Computed values

formula & space group & functional & result & lab value \\
\hline
YbAgGe & P-62m & r2SCAN0 & lattice constant a 7.045 Å; lattice constant c 4.155 Å & a = 7.052, c = 4.139 Å (diffraction) \\
spinel CdCr$_{2}$Se$_{4}$ & - & RPBE & lattice constant a 10.992 Å & a = 10.755 Å (spinel) \\
monoclinic NiSO$_{4}$·H$_{2}$O & C2/c & vdW-DF3-opt2 & lattice constant a 6.751 Å; lattice constant b 7.652 Å; lattice constant c 7.382 Å; cell angle β 117.26 degrees & a = 6.829, b = 7.605, c = 7.463 Å (monoclinic kieserite type (alpha), single crystal, 293 K, C2/c setting, single-crystal XRD, on the paper's own axes) \\
orthorhombic C$_{8}$Rb & Fddd & PBE & lattice constant a 4.970 Å; lattice constant b 8.608 Å; lattice constant c 23.129 Å & a = 4.95, c = 22.78 Å (on the paper's own axes) \\
cubic Laves phase PrPt$_{2}$ & - & rev-vdW-DF2 & lattice constant a 7.785 Å & a = 7.711 Å (MgCu2 type) \\
cubic GeO$_{3}$Sr & - & MS2 & lattice constant a 3.797 Å & - \\
half-Heusler HfPdSn & F$\bar{4}$3m & PBE & lattice constant a 6.366 Å & a = 6.299 Å (diffraction) \\
CeTe3 & Cmcm & PBE+D3 & lattice constant a 4.361 Å; lattice constant b 25.059 Å; lattice constant c 4.373 Å & b = 26.02 Å (single crystal, X-ray diffraction, on the paper's own axes) \\
CuNb3O8 & P21/c & PBE+D3 & lattice constant a 7.536 Å; lattice constant b 5.056 Å; lattice constant c 15.313 Å; cell angle β 107.26 degrees & a = 7.536 Å (powder X-ray diffraction, on the paper's own axes) \\
Sr3Cu2Sc2O5S2 & I4/mmm & optB86b-vdW & lattice constant a 4.070 Å; lattice constant c 25.735 Å & a = 4.076, c = 25.985 Å (diffraction) \\
rock-salt LaP & Fm$\bar{3}$m & RPBE & lattice constant a 6.101 Å & a = 6.01 Å (rock-salt) \\
face-centered cubic Pd & - & PBE0 & lattice constant a 3.914 Å & a = 3.881 Å (cubic, 300 K) \\